Computed values

We ran r²SCAN on B2 ScRh [Pm-3m, No. 221] and found that its volume is 17 Å³ per atom. In the lab, it shows a volume of 16.45 Å³/atom (diffraction).